DFT results

As measured, TiO2 (anatase, I41/amd) has a smallest direct gap of 3.98 eV (experiment quoted from earlier work). According to DFT-r2SCAN, ramsdellite-type TiO2 has a calculated smallest direct gap of 3.079 eV.
At the TASK level, RuAl2 (space group Fddd) shows a calculated smallest direct gap of 1.463 eV.
According to HSEsol, AuZnI3 (space group C2/m) (on the lattice of InZnI3) (remark: doubtful: a control may not isolate what it is meant to, or may not be quite as described) has a calculated smallest direct gap of 3.282 eV and a median energy of the optical transitions of 6.999 eV.
According to GW (G0W0 from r2SCAN), Cd2Zn2Se3Te (space group C2) (+1% biaxial strain in the (001) plane, other dimensions held) has a calculated smallest direct gap of 1.623 eV.
According to r2SCAN0, K3Mg2F7 (space group I4/mmm) (-1% biaxial strain in the (001) plane) has a calculated smallest direct gap of 10.56 eV.
At the WC level, Ba2ZnB2O6 (space group R-3m) shows a calculated smallest direct gap of 3.610 eV.
In experiments on WS2 (phase not stated) at ambient pressure, the smallest direct gap is 2.06 eV (77 K, A exciton transition energy, exciton binding not added). At the DSH level, WS2 (space group P-6m2) (pressure: 1 GPa) shows a calculated smallest direct gap of 2.442 eV.
At the B3PW91 level, Ag2HgSiSTe3 (space group Cm) shows a calculated smallest direct gap of 1.452 eV.
Measurements on MgTi2O5 (Cmcm) find a band gap of 3.6 eV (298 K). According to DFT-PBEsol, karrooite (MgTi2O5) (space group Cmcm) has a calculated smallest direct gap of 2.866 eV.
At the rev-vdW-DF2 level, C3Se8 (space group P-1) (at 2 GPa) shows a calculated smallest direct gap of 0.901 eV.
According to r2SCAN+D3(BJ), C6H10Cl4N4Sn (space group P-1) has a calculated smallest direct gap of 1.856 eV.
In experiments on unstrained AgInO2 (3-layer polytype, R-3m), the smallest direct gap is 3.0 eV (powder, diffuse reflectance). At the DFT-HSE06 level, delafossite AgInO2 (space group R-3m) (+2.4% shear deformation between [11-20] and [0001]) shows a calculated smallest direct gap of 2.520 eV.
At the mBEEF level, CdBi2S4 (space group C2/m) shows a calculated smallest direct gap of 1.940 eV.
At the HSE06@PBE level, KSnAs (space group P63mc) (-2% equibiaxial strain in (10-10)) shows a calculated smallest direct gap of 0.689 eV.
At the DFT-HSE06 level, Ga5PAs2Sb2 (space group I-4m2) shows a calculated smallest direct gap of 0.840 eV and a hole mass (harmonic mean over directions) of 0.124 m_e.
At the DFT-HSE06 level, LaYO3 (space group P-6m2) (+1.6% equibiaxial strain in (0001)) shows a calculated smallest direct gap of 3.492 eV, a hole mass (harmonic mean over directions) of 1.586 m_e, an energy relative to the unstrained cell of 6.665 meV/atom and a mean in-plane stress, positive in tension of 3.406 GPa.
According to DFT-r2SCAN, GeBi2Sb2Se7 (space group P-3m1) has a calculated smallest direct gap of 0.429 eV.
At the DFT-HSE06 level, Li2Sn2Se3 (space group C2/m) shows a calculated smallest direct gap of 0.856 eV.
At the DD-r2SCANH+SOC level, Sc3Ga2Al2N7 (space group R3m) shows a calculated smallest direct gap of 2.637 eV.
According to DFT-PBEsol, BAl4As4Sb (space group I-4m2) has a calculated smallest direct gap of 0.326 eV.
At the HSE06+D3(BJ) level, C8H10N2O3 (space group Cc) (at 8 GPa) shows a calculated smallest direct gap of 3.167 eV.
Measurements on HfSe2 (1T, P-3m1) find a smallest direct gap of 2.02 eV (reflectivity). At the DFT-PBEsol level, HfSe2 (space group Pca21) shows a calculated smallest direct gap of 1.016 eV.
At the DFT-PBEsol level, In2AlAs3 (space group Cm) shows a calculated smallest direct gap of 0.298 eV.
According to DFT-r2SCAN, HgPbF6 (space group R-3) has a calculated smallest direct gap of 1.901 eV.